{"formula": "Gd-Ru-Ga compound GdRu₄Ga₈", "sg": "I4/mmm, no. 139", "case": "-1.5% biaxial strain parallel to (001)", "xc": "PBEsol", "out-of-plane strain ε⊥ for the (001) orientation [%]": 1.425}
{"formula": "PbSn4Se5", "sg": "I4/mmm", "xc": "PBE", "unit cell dimension a [Å]": 4.306, "lattice constant c [Å]": 30.46, "mass density [g/cm^3]": 6.332, "average nearest-neighbor distance [Å]": 3.014, "distance from selenium to the closest atom in its first coordination shell [Å]": 2.997, "distance from Se to its farthest first-shell neighbor [Å]": 3.106}
{"formula": "Ni (nickel)", "xc": "LDA", "θD from the mean sound velocity [K]": 527.4, "expt.": "Debye temperature 450 K (face-centered cubic, calorimetric, low-temperature specific heat)"}
{"formula": "In2GaNAs2", "sg": "Imm2", "case": "+2.4% biaxial strain in the (010) plane", "xc": "LDA", "DOS near EF (about ±0.2 eV) [states/eV per atom]": 0.110, "elastic strain energy [meV per atom]": 10.34, "mean in-plane stress σ∥ (positive = tensile) [GPa]": 3.223}